{"formula": "AlSc2In3N6", "sg": "No. 156", "xc": "PBEsol", "G_VRH [GPa]": 115.0, "Young's modulus (Voigt–Reuss–Hill average) [GPa]": 289.7, "elastic constant C11 [GPa]": 376.9, "elastic constant C12 [GPa]": 128.7, "elastic constant C13 [GPa]": 100.7}
{"formula": "InGa6As5Sb2", "sg": "No. 44", "case": "at 4.5 GPa", "xc": "PET-OMat-S (machine-learned potential)", "volume per atom [A^3/atom]": 24}
{"formula": "In4Al2As3P3", "sg": "No. 156", "xc": "PBEsol", "bulk modulus B_0 [GPa]": 66}
{"formula": "Si3Ge2C", "sg": "Imm2", "xc": "HSE06", "enthalpy of formation [eV per atom]": 0.2}
{"formula": "Ta3GaC2", "sg": "No. 194", "xc": "r2SCAN", "crystallographic density D_x [g cm⁻³]": 13.44, "mean NN distance [angstrom]": 2.296, "a [angstrom]": 3.096, "unit-cell parameter c [angstrom]": 18.96, "d_avg (Ta site to first-shell neighbours) [angstrom]": 2.201}
{"formula": "CsRbHCl", "sg": "No. 160", "xc": "TPSS", "effective mass of electrons [mₑ]": 0.53}
{"formula": "TaMoN2", "sg": "No. 51", "xc": "r2SCAN", "enthalpy of formation [eV per atom]": -0.8}
{"formula": "HfV2C2", "sg": "No. 166", "xc": "SevenNet-l3i5 (machine-learned potential)", "bulk modulus B_0 [GPa]": 172}
{"formula": "Sr2PbSnO6", "sg": "No. 14", "case": "at 8 GPa", "xc": "HSE06", "longest Sn–X distance (X = first-shell neighbor) [angstrom]": 2.040, "relative volume variation [%]": -4.798}
{"formula": "Ti4Co3Cu", "sg": "No. 47", "xc": "PBEsol", "DOS within ~0.2 eV of E_F [states/eV per atom]": 1.077, "spin polarisation of the electronic states near the Fermi level [%]": 7.10, "G_VRH [GPa]": 48.64, "Young's modulus (Voigt–Reuss–Hill average) [GPa]": 133.6, "maximum spin magnetic moment on a single atom [μ_B]": 0.365, "Poisson's ratio (Voigt–Reuss–Hill average)": 0.373}
{"formula": "CsCdP", "sg": "No. 187", "xc": "PBEsol+D3(BJ)", "m_h* (harmonic average over directions) [mₑ]": 0.202}
{"formula": "Ru3Zr2Si", "sg": "No. 164", "xc": "PBEsol", "G_VRH [GPa]": 96.41, "Young's modulus (Voigt–Reuss–Hill average) [GPa]": 252.6, "Γ-point frequency of the computational cell's topmost phonon branch [cm-1]": 250.5, "mixing enthalpy with respect to Pm-3m RuSi and Pm-3m RuZr [meV/atom]": -19.72, "Poisson's ratio (Voigt–Reuss–Hill average)": 0.310, "polycrystalline longitudinal sound velocity [km s⁻¹]": 6.153}
{"formula": "gamma-Mg2GeO4", "xc": "r2SCAN", "volume per atom [A^3/atom]": 10, "observed": "volume = 10.01 Å³/atom (diffraction)"}
{"formula": "Si3Ge2Sn", "sg": "I-4m2", "case": "-1.2% uniaxial strain along [001]", "xc": "r2SCAN", "remark": "without LO-TO splitting", "maximum zone-center phonon frequency (no LO-TO splitting) [cm-1]": 462}
{"formula": "ordered Sc0.5Al0.5N", "sg": "No. 123", "case": "-0.8% biaxial strain in the (001) plane", "xc": "r2SCAN", "volume per atom [A^3/atom]": 10}
{"formula": "Pb3Mg2Se2Te3", "sg": "No. 44", "xc": "r2SCAN", "m_h* (harmonic average over directions) [mₑ]": 0.176}
{"formula": "HfGe2", "sg": "No. 70", "case": "on the lattice of TiGe2", "xc": "PBEsol", "lowest optical-branch frequency at the BZ center (negative for an imaginary mode) [cm-1]": 112.7}
{"formula": "Li2BaSrP2", "sg": "No. 164", "xc": "r2SCAN", "calculated band gap [eV]": 1.4}
{"formula": "CdAsBr", "sg": "No. 11", "xc": "LDA", "DOS within ~0.4 eV of E_F [states/eV per atom]": 0.073}
{"formula": "Ca2OBrI", "sg": "C2/m", "xc": "PBEsol", "m_h* (harmonic average over directions) [mₑ]": 0.782, "G_VRH [GPa]": 9.17, "Young's modulus (Voigt–Reuss–Hill average) [GPa]": 24.48, "Poisson's ratio (Voigt–Reuss–Hill average)": 0.336, "polycrystalline longitudinal sound velocity [km s⁻¹]": 3.176}
{"formula": "Ga4NP2As", "sg": "No. 8", "case": "-1.2% biaxial strain in the (001) plane", "xc": "r2SCAN", "lowest optical-branch frequency at the BZ center (negative for an imaginary mode) [cm-1]": 75.56}
{"formula": "CaGa3Al", "sg": "No. 107", "xc": "PET-OMAD-S (machine-learned potential)", "volume per atom [A^3/atom]": 20}
{"formula": "ordered InP0.8As0.2", "sg": "No. 119", "xc": "r2SCAN", "polycrystalline transverse sound velocity [km s⁻¹]": 2.616, "elastic Debye temperature θ_D [K]": 292.1}
{"formula": "LaCu2Ga2", "sg": "I4/mmm", "xc": "PBEsol", "enthalpy of formation [eV per atom]": -0.4}
{"formula": "CaAg3B", "sg": "No. 187", "xc": "WC+SOC", "DOS within ~0.2 eV of E_F [states/eV per atom]": 0.401}
{"formula": "Pb2Ge3C", "sg": "No. 8", "case": "at 2 GPa", "xc": "r2SCAN", "longest Ge–X distance (X = first-shell neighbor) [angstrom]": 2.723, "relative volume variation [%]": -3.036}
{"formula": "Zr2AuB2", "sg": "No. 65", "case": "on the lattice of Ti2AuB2", "xc": "MS0", "DOS within ~0.2 eV of E_F [states/eV per atom]": 0.323}
{"formula": "SeS2", "sg": "C2", "case": "+1% uniaxial strain along [010]", "xc": "BEEF-vdW", "remark": "doubtful: it relaxed to a cell whose proportions differ from the given one's by over 8%", "calculated band gap [eV]": 2.1}
{"formula": "CuYCl4", "sg": "No. 82", "xc": "DSH", "calculated minimum vertical band gap [eV]": 6.980}
{"formula": "HfAl2Si", "sg": "No. 139", "xc": "HSE06", "enthalpy of formation [eV per atom]": -0.4}
{"formula": "ordered Ga0.875Al0.125Te", "sg": "No. 156", "case": "on the lattice of Ga7AlSe8", "xc": "rVV10", "lowest optical-branch frequency at the BZ center (negative for an imaginary mode) [cm-1]": 19.99}
{"formula": "K4Na2AsP", "sg": "No. 187", "xc": "r2SCAN", "volume per atom [A^3/atom]": 31}